* rhombohedral InHgLiSb2 (R3m, No. 160): PBEsol with spin-orbit coupling band gap by PBEsol with spin-orbit coupling 0.00 eV
* NiTh5N4 (Cmcm): r2SCAN meta-GGA magnetic moment 0.00 μB per atom
* cubic AlMn3O6 (Ia-3, No. 206): r2SCAN+U, by a search for non-collinear orders net moment with spins free to turn 0.00 μB per formula unit
* GeSb2Se6 (P2), no spin: r2SCAN+rVV10 formation energy -0.21 eV per atom
* rhombohedral Ga4Co2Fe (R-3m, No. 166): r2SCAN meta-GGA formation energy -0.13 eV per atom
* orthorhombic yttrium orthoscandate (YScO3) (Pnma, No. 62): HSE06 hybrid DFT computed band gap 6.33 eV; vs experiment: YScO3 (phase not stated): band gap 5.8 eV (film, co-sputtered on Ge)
* Ag2ZrS3 (Cmc21), no spin: r2SCAN+rVV10 formation energy -0.94 eV per atom
* orthorhombic V2GaInO6 (Pna21, No. 33): HSE06 hybrid DFT formation energy -2.27 eV per atom
* orthorhombic Fe3B2O6 (Pnnm, No. 58): HSE06 hybrid DFT mean altermagnetic splitting in HSE06 0.007 eV
* β-cadmium monouranate, no spin: r2SCAN meta-GGA density 8.05 g/cm³, cohesive energy 5.64 eV/atom
* hexagonal Mg4Y2C3Se (P63/mmc, No. 194): r2SCAN meta-GGA computed band gap 1.20 eV
* trigonal FeMn3Te6 (P-31c, No. 163), (11-22)-oriented surface: r2SCAN meta-GGA (remark: perhaps lowered by a distortion) surface energy 0.32 J/m²
* orthorhombic MnZrSi (Pnma, No. 62): r2SCAN meta-GGA density 5.94 g/cm³, energy above competing phases -78 meV/atom, cohesive energy 5.30 eV/atom, states at Fermi level 0.24 per eV per atom
* CsCr2OsO6 (P312): r2SCAN+U volume 16.5 Å³ per atom
* tetragonal RhBa3Se5 (P4/mbm, No. 127): r2SCAN meta-GGA volume 30.0 Å³ per atom
* orthorhombic SnCuP (Pnma, No. 62): r2SCAN+rVV10 density 5.83 g/cm³, cohesive energy 3.73 eV/atom, states at Fermi level 0.036 per eV per atom
* triclinic Fe6CaO10 (P-1, No. 2): r2SCAN+U density 4.44 g/cm³, energy above competing phases 24 meV/atom
* CoNi6Pd (Fm-3m): r2SCAN meta-GGA bulk modulus 193 GPa
* monoclinic Ti2CaTe5 (Cm, No. 8): r2SCAN meta-GGA formation energy -1.06 eV per atom
* trigonal AuPaTh2As2 (P-3m1, No. 164), (01-13)-oriented surface: r2SCAN+rVV10 work function 3.33 eV
* MnSnVO6 (Pca21): r2SCAN+U+rVV10 (remark: the magnetic order is undecided) largest atomic moment 4.00 μB, magnetisation 0.49 T, lead of parallel spins over the best other order 0.0 meV per magnetic atom
* tetragonal Zn5Au3La (P4/mmm, No. 123): r2SCAN meta-GGA formation energy -0.43 eV per atom
* rhombohedral MoNiCl6 (R-3, No. 148), u: 6.5, double counting: following, kelvin: 600: PBEsol+DMFT at 600 K with U = 6.5 eV magnetic ions' share of the states at the poorer edge of the gap by DMFT, taken as 0 if there is no gap or a wide band sets it 0.00 %
* orthorhombic barium titanium trisulfide (BaTiS3) (Pnma, No. 62): r2SCAN+rVV10 volume 22.5 Å³ per atom; vs experiment: BaTiS3 (P63/mmc): volume 22.92 Å³/atom (diffraction)